Experimentally, CrPS4 (C2/m) has an ordered moment of 2.8 μB (for Cr, 3 K, neutron powder diffraction). r2SCAN+rVV10 gives chromium thiophosphate (C2/m) a maximum local spin moment of 2.992 μB.

PBE0 predicts that CdMnSe2 (Pm) has a maximum local spin moment of 4.468 μB.